Simulation summary

According to r2SCAN+rVV10, La₂O₂(C₄O₄) (C2/m, #12) has a heat of formation of -1.86 eV/atom.
According to r2SCAN+rVV10, RbCl₃ (R3̄m, #166) has a dn_avg/dP of 40.65 10⁻³ per GPa, a maximum stress-optic constant C of 47.12 per TPa, a maximum acousto-optic figure of merit M_2 for longitudinal waves of 66.84 10⁻¹⁵ s³/kg and a Brillouin figure (n⁷p²/ρv)_max of 1067 10⁻⁹ m² s/kg.
At the DFT-r2SCAN level, Ca₂HfTiO₆ (P2₁/c, #14) shows a volumetric mass density of 5.61 g cm⁻³, a ΔE vs. competing phases of 12 meV atom⁻¹ and an atomization energy per atom of 6.76 eV/atom.
At the DFT-r2SCAN level, barite-type strontium tetrafluoroberyllate shows an atomic volume of 12.1 Å³ per atom.
At the r2SCAN+rVV10 level, Rb₂LuInF₆ (I4/m, #87) shows a net magnetization of 0.00 μ_B/atom.
At the vdW-DF-cx level, Ge₂As₂Se₃S₂ (P3̄m1, #164) shows a net magnetization of 0.00 μ_B/atom.
At the PBEsol, quasi-harmonic to first order level, hexagonal antiperovskite Ba₃BiN shows an average linear thermal expansion coefficient at 300 K (PBEsol) of 17.8 10⁻⁶/K, an average Grüneisen parameter at 300 K (PBEsol) of 1.22 and a PBEsol temperature derivative of pressure at constant volume at 300 K of 1.48 MPa/K.
According to DFT-HSE06, double perovskite Ba₂CaTeO₆ has a calculated lowest direct bandgap of 5.36 eV, a volumetric mass density of 6.03 g cm⁻³ and a ΔE vs. competing phases of -83 meV atom⁻¹. Experiment gives it a density of 6.04 g/cm³ (perovskite-type, X-ray density).
At the r2SCAN+D3 level, KLi₂NbS₄ (I4̄2m, #121) shows a volumetric mass density of 2.47 g cm⁻³ and a ΔE vs. competing phases of 38 meV atom⁻¹.
According to DFT-HSE06, LiTlHPO₃ (P3, #143) has a calculated lowest direct bandgap of 5.59 eV.
According to DFT-r2SCAN, CaYNiH₅ (Imm2, #44) has an atomic volume of 9.9 Å³ per atom.
According to DFT-PBEsol, La3Al (Pm-3m) has a ρ_ph(300 K) along the most conductive axis of 89.87 uOhm cm, a maximum-to-minimum directional resistivity ratio of 1.00, a ρ_ph(77 K) from Ziman's resistivity formula of 20.38 uOhm cm, a phonon-limited (1/ρ)(dρ/dT) at T = 300 K of 0.34 % per K, a τ_Drude(300 K) of 2.8 fs and a Drude plasma frequency ω_p from PBEsol of 4.44 eV.
At the phonons alone in PBEsol, at 300 K level, KAlGe (P4/nmm) shows a 300 K mean free path of conduction electrons of 8.0 nm.
At the DFT-r2SCAN level, titania (P2₁/c, #14) shows an atomic volume of 10.3 Å³ per atom. In experiments on TiO2 (P42/mnm), the volume is 10.39 Å³/atom (diffraction).
According to DFT-r2SCAN, tetragonal dimolybdenum nitride has a calculated E_g of 0.00 eV. Measurements on Mo2N (phase not stated) find a band gap of 0 eV (a metal, no gap).
According to DFT-r2SCAN, BaAu₅ (P6/mmm, #191) has a r2SCAN electron-phonon resistivity at 300 K in the lowest-resistivity direction of 16.14 uOhm cm, a resistivity anisotropy ρ_max/ρ_min (r2SCAN) of 2.7, a r2SCAN electron-phonon resistivity at 77 K in the Ziman approximation of 6.53 uOhm cm, a temperature coefficient of resistivity (TCR) due to electron-phonon scattering at 300 K, calculated with r2SCAN of 0.338 % per K, a Drude relaxation time at 300 K (r2SCAN) of 5.5 fs and a Drude plasma frequency calculated with r2SCAN of 5.65 eV.
At the r2SCAN+rVV10 level, NaAs₄O₆Cl (C2/m, #12) shows a minimum optical phonon frequency at q = 0 of 19 1/cm and a highest optical phonon frequency for q → 0 including the nonanalytic term of 814 1/cm.
At the a learned potential, quasi-harmonic to first order, on a structure that the potential relaxed and DFT didn't level, Ho2MgZrAs4 (P4/mmm) shows a linear thermal expansion coefficient α_c at 300 K calculated with a machine learning interatomic potential of 10.3 10⁻⁶/K.
According to DFT-r2SCAN, Y₃NiPt (R3, #146) has a volumetric mass density of 7.38 g cm⁻³, a ΔE vs. competing phases of 49 meV atom⁻¹, an atomization energy per atom of 5.24 eV/atom and an electronic density of states at the Fermi level N(E_F) of 1.15 per eV per atom.
According to DFT-r2SCAN, SrAuIn₂ (Cmcm, #63) has an intrinsic resistivity at 300 K of 23.0 uOhm cm.
According to DFT-r2SCAN, Zr₃NbO (Pm3̄m, #221) has a heat of formation of -1.12 eV/atom.
At the DFT-PBEsol level, Ra2ZnSi (P63/mmc) shows an atomic volume of 37.2 Å³ per atom.
At the DFT-r2SCAN level, Li3MgAu2In2 (P-4m2) shows an atomic volume of 17.4 Å³ per atom.
According to DFT-r2SCAN, Sc₂B₂S (R3̄m, #166) has a net magnetization of 0.00 μ_B/atom.